NaCl-type caesium bromide by PBE → average electronic part of the relative permittivity 2.506, long-wavelength refractive index n$_{∞}$ averaged over polarisation directions 1.583, birefringence Δn (n$_{e}$ − n$_{o}$) 0.000; vs lab value: CsBr (Pm-3m): electronic permittivity 2.8, refractive index 1.6971 (at 589 nm, 297 K)
MgZnCd$_{2}$Te$_{4}$ (P$\bar{4}$m2), 1:1 superlattice by PBEsol (remark: doubtful) → average electronic part of the relative permittivity 8.001, long-wavelength refractive index n$_{∞}$ averaged over polarisation directions 2.829